orthorhombic beryllium silicon nitride (space group Pna2₁) by r²SCAN+rVV10 => cell volume per atom 8.3 Å3/atom [measured: volume 8.36 Å³/atom (diffraction)]
RhVO4 (space group Cmcm) by DD-r²SCANH with spin-orbit coupling => DD-r2SCANH minimum direct gap minus fundamental gap 0.22 eV
TiSn₆O₈ (space group F-43m) by r²SCAN => cell volume per atom 20.2 Å3/atom
Hf3In2N2 (space group P-3m1) by r²SCAN => density 11.39 g/cc, crystal binding energy relative to isolated atoms 5.94 eV atom⁻¹, DOS at the Fermi level 0.40 per eV per atom
MgNiP₂S₆ (space group P2₁) by r²SCAN+rVV10 => total magnetic moment per atom 0.00 Bohr magnetons per atom
LiScPt2 (space group Fm-3m), (110) surface by r²SCAN => surface formation energy 1.33 J/m2
magnesium hafnate (space group R-3) by HSE06+D3 => theoretical minimum direct band gap 6.79 eV, density 7.44 g/cc
Be₉Zn₃As₄Te₆ (space group C222) by r²SCAN => total magnetic moment per atom 0.00 Bohr magnetons per atom
cubic antimony sesquioxide by r²SCAN+rVV10 => cell volume per atom 17.1 Å3/atom [measured: volume 17.17 Å³/atom (diffraction)]
orthorhombic BaNi₂P₄ (112), spin polarization neglected by r²SCAN => work function φ 3.88 eV
ordered Ga₁.₅Al₀.₅O₃ (space group P2₁/m) by r²SCAN => density 5.37 g/cc, energy relative to competing phases 17 meV atom⁻¹, crystal binding energy relative to isolated atoms 5.29 eV atom⁻¹
Co₃SeS₄ (0001) (space group R3m), slab: large by RPBE => O adsorption energy (RPBE) 2.36 eV, DFT-RPBE OOH adsorption energy 4.90 eV, RPBE adsorption energy of O relative to that of OOH -2.53 eV
AlB2-type VB2 (space group P6/mmm), (10-11) surface by r²SCAN => surface formation energy 2.15 J/m2
Nb9O (space group P-3m1) by r²SCAN => total magnetic moment per atom 0.00 Bohr magnetons per atom
Ta₃Ag (space group C2/m) by r²SCAN => ΔHf 0.08 eV atom⁻¹
Sc₃Ti₄MoN₈ (space group R-3m) by r²SCAN => total magnetic moment per atom 0.04 Bohr magnetons per atom
Pr₃CBr₅ (space group C2/m) by r²SCANh => density 4.96 g/cc, energy relative to competing phases 17 meV atom⁻¹
CsTa9Mo6N18 (space group P-62m) by r²SCAN+rVV10 => cell volume per atom 12.2 Å3/atom
Mg5SnV12O36 (space group C2/m) by HSE06 => theoretical electronic band gap 1.78 eV
Rb₃Li₂CuMg₂ZnTeS₅ (space group Imm2) by r²SCAN+rVV10 => theoretical minimum direct band gap 1.78 eV
bismuth tungsten oxide (space group Aea2) by HSE06 => theoretical electronic band gap 3.55 eV
nickel(II) molybdate (space group P2/c) by r²SCAN+U+rVV10 => cell volume per atom 11.6 Å3/atom
(NH₄)₆Tl₃Mg₈RuF₂₇ (space group P1) by HSE06 => total magnetic moment per atom 0.00 Bohr magnetons per atom
Ni₂Si₃ (0001) (space group P6₃/mmc), sites: 2 by the study of adsorption in the RPA (on RPBE's orbitals and structures) => ΔE_RPA (top − best non-top site) for H adsorption -0.38 eV, RPA site-preference energy of CO (top minus best other site) -0.09 eV